{"compound": "SnGe2Si5", "space_group": "Pmm2", "system": "-1.2% biaxial strain in the (100) plane", "method": "GFN1-xTB (tight binding)", "volume [Å³/atom]": 23.3}
{"compound": "Au3F2H4K3", "space_group": "Cm, no. 8", "method": "DFT-PBEsol", "hole mass (harmonic mean over directions) [m_e]": 1.536}
{"compound": "mercuric telluride (HgTe)", "space_group": "F-43m, no. 216", "system": "pressure: 4 GPa", "method": "DFT-HSE06", "calculated band gap [eV]": 0.19, "lab value": "HgTe (zincblende, F-43m) at ambient pressure: band gap = 0.0 eV (298 K, zero-gap, direct)"}
{"compound": "HfN2Zn", "space_group": "I-42d, no. 122", "method": "DFT (LDA)", "remark": "doubtful: it includes the strain energy of another functional's geometry", "formation energy [eV/atom]": -1.18}
{"compound": "Al3As2Ga3P4", "space_group": "P3m1, no. 156", "method": "MS2", "remark": "doubtful: it includes the strain energy of another functional's geometry", "formation energy [eV/atom]": -0.53}
{"compound": "Ni2PdS4", "space_group": "Cmmm, no. 65", "system": "pressure: 6 GPa", "method": "PET-MAD-S 1.6 (machine-learned potential)", "lowest optical phonon at the zone centre (negative if imaginary) [cm⁻¹]": 103.8}
{"compound": "barium antimonate (BaSb2O6)", "space_group": "P4/mmm, no. 123", "system": "+2% equibiaxial strain in (001), other strain components zero", "method": "DFT-HSE06", "remark": "without LO-TO splitting", "highest zone-center phonon [cm-1]": 900}
{"compound": "copper(I) tetracyanoborate (CuBC4N4)", "space_group": "P-43m, no. 215", "system": "under uniaxial strain of -4.5% in the [001] direction", "method": "DFT-PBEsol", "remark": "without LO-TO splitting", "highest zone-center phonon [cm-1]": 2268}
{"compound": "Ba2MnO6Te", "space_group": "Fm-3m, no. 225", "method": "r²SCAN+rVV10", "remark": "not the ground state", "largest spin moment on one atom [μB]": 4.377, "lab value": "ordered moment = 4.34 μB (for Mn, 2.1 K, neutron powder diffraction)"}
{"compound": "BrCs2I3Pb", "space_group": "Immm, no. 71", "system": "(001) biaxial strain, ε = +0.8%", "method": "SevenNet-l3i5+D3(BJ) (machine-learned potential)", "energy relative to the unstrained cell [meV/atom]": 0.689, "mean in-plane stress, positive in tension [GPa]": 0.269}
{"compound": "C5CrSi3Ti", "space_group": "P3m1, no. 156", "system": "+1% equibiaxial strain in (0001), other strain components zero", "method": "DFT-PBEsol", "largest spin moment on one atom [μB]": 1.717, "energy relative to the unstrained cell [meV/atom]": 3.352, "mean in-plane stress, positive in tension [GPa]": 4.815}
{"compound": "Cr2InB2", "space_group": "Cmmm", "system": "+4.5% uniaxial strain along [010], other dimensions held", "method": "r²SCAN+rVV10", "density of states within about 0.2 eV of the Fermi level [states/eV per atom]": 0.727}